DFT results

Compound, Symmetry, System, Functional, Remark, Result, measured
VCo₂, C2/m, -, DFT (r2SCAN), doubtful, theoretical Eg 0.00 eV, -
CaHOF, Pmn2₁, -, PBEsol+D3(BJ), -, theoretical Eg^dir 5.015 eV, -
BaCo2Ge2, I4/mmm, "(100) surface, 5.9 Å film", DFT (PBEsol), -, surface energy γ 1.23 J m-2, -
Mg2Ga2S2Se3, P-3m1, "sheet, 1 layer", r2SCAN+rVV10, -, cleavage energy 0.25 J m-2, -
Sc₃CoAu₂, P4/mmm, "Zn-on-Au substitution (ZnAu), x_Zn = 25%", DFT (PBEsol), -, a-axis length 3.202 Å; c 10.14 Å; mean dopant–neighbour distance over the 14 closest atoms 3.042 Å; lattice volume change on a per-atom basis -0.973 %, -
PbHfO₃, C2/m, "(110) surface, 3.7 Å thick film", DFT (r2SCAN), -, theoretical Eg^dir 3.991 eV, "bulk PbHfO3 (perovskite, Pbam): band gap = 3.4 eV (optical measurement)"
HfCu₂, P6/mmm, -, DFT (PBEsol), -, E_f -0.16 eV per atom, -
SrAu₂ZnSn, I4̄m2, "Cu-on-Zn substitution (CuZn), 1 of 5 replaced", r2SCAN+rVV10, doubtful: it includes the strain energy of another functional's geometry, energy of substitution 0.47 eV, -
V₂CSi, P6₃/mmc, "neutral Si-on-vanadium antisite defect (Si_{V}), 32-atom supercell", TM, -, density of states within about 0.4 eV of the Fermi energy 0.594 states/eV per atom, -
Zr₂VN₃, Immm, "(010) surface, 4.5 Å thick film", DFT (PBEsol), -, density of states within about 0.2 eV of the Fermi energy 0.519 states/eV per atom; spin polarisation near the Fermi level 22.81 %; highest spin magnetic moment among all atomic sites 0.987 μB, -
Ti2ZnN, -, "(10-10) film, about 13 Å thick, with Zr for the outermost Ti", DFT (r2SCAN), -, theoretical Eg 0.00 eV, -
La₂Co₂Ge₂N, C2/m, "(010) surface, 3.9 Å thick film", DFT (PBEsol), -, surface energy γ 1.50 J m-2, -